DFT results

Sc2ZnAl3 (P63/mmc), Sn on the Zn site, 1 in 6 by DFT-PBEsol -> electronic DOS in a window of about ±0.4 eV centered on the Fermi energy 0.661 states/eV per atom
Ba4PBiO (I4mm) by hybrid DFT (HSE06) -> calculated widest band gap in the vicinity of the Fermi level 1.179 eV, calculated highest occupied to lowest unoccupied eigenvalue gap 1.179 eV
Ba3Ca (P-6m2), (11-20) surface, 8.4 Å film by HSEsol (remark: doubtful: a label or description may not fit the structure that was computed) -> electronic DOS in a window of about ±0.2 eV centered on the Fermi energy 1.076 states/eV per atom
InNbO4 (P2/c), La substituting for Nb, 1 in 4 by DD-r2SCANH -> calculated widest band gap in the vicinity of the Fermi level 3.319 eV, calculated highest occupied to lowest unoccupied eigenvalue gap 0.000 eV, total magnetic moment per cell 2 μB, max. atomic spin moment m_s 0.423 μB
Pb4S2SeTe (Pm), neutral S monovacancy (site 1 of 2), 32-atom cell by hybrid DFT (HSE06) -> calculated widest band gap in the vicinity of the Fermi level 0.440 eV, calculated highest occupied to lowest unoccupied eigenvalue gap 0.440 eV
copper(II) tantalate (P-1) by r2SCAN+rVV10 (remark: not the ground state) -> total magnetic moment per atom 0.1 Bohr magnetons per atom
YZrPSe (R3m), neutral Se interstitial, 28-atom cell by hybrid DFT (HSE06) -> electronic DOS in a window of about ±0.4 eV centered on the Fermi energy 0.261 states/eV per atom
zirconium germanate (I41/a), Li on the Zr site, 1 in 8 by hybrid DFT (HSE06) (remark: doubtful: it includes the strain energy of another functional's geometry) -> ΔE_sub 14.0 eV
TaAlN2 (11-20) surface (P3m1), 4.7 Å film by TASK -> electron affinity (EA) 2.3 eV
In4Bi2SeS (F222) by AM05 -> electronic DOS in a window of about ±0.4 eV centered on the Fermi energy 0.324 states/eV per atom
Rb2FeF5 (P4/mmm), neutral F monovacancy (2-fold site), 32-atom cell, from the pure elements by DFT (r2SCAN) (remark: not the ground state) -> ΔE_f 4.7 eV
FrSeO2F (P21/m), (010) surface, 16.5 Å film by hybrid DFT (HSE06) -> calculated smallest direct gap 5.125 eV
BZrN2Cl (100) surface (I-4m2), 3.9 Å film by GLLB-SC -> calculated smallest direct gap 5.170 eV
Pd2Sn4Sb (R-3m), neutral Sn-on-Sb antisite, 28-atom cell, from the pure elements by hybrid DFT (HSE06) (remark: doubtful: it includes the strain energy of another functional's geometry) -> ΔE_f -0.1 eV
CaAlSiN3 (P21) by evGW0@PBEsol -> calculated widest band gap in the vicinity of the Fermi level 5.369 eV, calculated highest occupied to lowest unoccupied eigenvalue gap 5.369 eV; vs observed: CaAlSiN3 (alloy, Cmc21): band gap = 5.0 eV
TaW3S3Se5 (P1) by HSE06+D3(BJ) -> electronic DOS in a window of about ±0.4 eV centered on the Fermi energy 0.227 states/eV per atom
Na2ThP2 (10-11) surface (P-3m1), 10.1 Å film by r2SCAN+D4+SOC -> calculated smallest direct gap 1.561 eV
delafossite AgInO2 (R-3m), Hg substituting for In, 1 in 7 by r2SCAN+D4 -> ΔE_sub 4.8 eV
Ti2Co6B (111) surface (Fm-3m), 8.4 Å film by DFT (r2SCAN) (remark: doubtful) -> mean NN distance 2.057 Å, slab thickness d between the centres of the outermost atoms 6.488 Å, closest atom–atom distance 1.915 Å
GeSiN2O (Pmm2), neutral Ge monovacancy, 40-atom cell, from the pure elements by DFT-PBEsol -> ΔE_f 10.2 eV
Na3B20 (Cmmm), neutral B monovacancy (site 4 of 6), 46-atom cell by hybrid DFT (HSE06) -> electronic DOS in a window of about ±0.4 eV centered on the Fermi energy 0.049 states/eV per atom
Y3PtAl3Ge2 (P-62m), neutral Ge-on-Al antisite, 27-atom cell, from the pure elements by DFT-PBEsol -> ΔE_f 0.6 eV
Mn2Sn3Pb (Fmm2) by PBEsol+DMFT -> maximum PM-phase persistent d-shell moment 2.510 μB, largest instantaneous d-shell moment m_inst 2.956 μB
Ir2CuNi (Pmm2) by revTPSS -> electronic DOS in a window of about ±0.4 eV centered on the Fermi energy 1.152 states/eV per atom